Simulation summary

compound, symmetry, system, method, result, expt.
(001)-oriented Au4Cu4Ge surface, #139, 5.7 Å film, DFT-HSE06, calculated E_g 0.0 eV, -
orthorhombic strontium stannate, #62, -, DFT-HSE06, volume 13 Å³/atom, volume = 13.07 Å³/atom (diffraction)
Sr2Cu3S2O3, #44, -, MACE-MPA-0 (machine-learned potential), volume 16 Å³/atom, -
Fe6SiSn2, #189, -, DFT-PBEsol, theoretical density 8.252 g cm⁻³; mean nearest-neighbor separation 2.389 angstrom; cell length a 6.743 angstrom; lattice parameter c 3.069 angstrom; Sn–neighbour distance averaged over the 9 closest atoms 2.631 angstrom, -
(101)-oriented Ba3Cu2O6 surface, #139, 3.8 Å film, vdW-DF-cx, "near-Fermi-level density of states (DOS, window half-width ≈ 0.2 eV) 0.864 states/eV per atom", -
(11-20)-oriented InGaNAs surface, #160, 5.6 Å film, DFT-PBEsol, E_vac − E_CBM 4.6 eV, -
(010)-oriented ZrTi5C6 surface, #12, 9.3 Å film, DFT-HSE06, "near-Fermi-level density of states (DOS, window half-width ≈ 0.2 eV) 0.189 states/eV per atom", -
Sr2HfBiO6, #14, -, MACE-MPA-0 (machine-learned potential), frequency of the lowest Γ-point optical mode (negative values denote imaginary frequencies) 68.34 cm^-1, -
Ge2BiInTe5, P3m1, "Sn substituting for In, 1 in 4", DFT-HSE06, "near-Fermi-level density of states (DOS, window half-width ≈ 0.4 eV) 0.187 states/eV per atom", -
Ba2LuWO6, #225, "yttrium incorporated on the lutetium sublattice, 1 in 4", DFT-PBEsol, ΔE_sub 0.0 eV, -
(010)-oriented ordered Hf0.5Ti1.5Ga surface, #26, 8.3 Å film, PET-OMAD-S (machine-learned potential), specific surface energy 2.0 J m-2, -
MnFe6Ge, #187, -, DFT-HSE06, "near-Fermi-level density of states (DOS, window half-width ≈ 0.4 eV) 0.369 states/eV per atom; spin polarization near the Fermi level -43.92 %; largest on-site spin moment 4.088 μ_B", -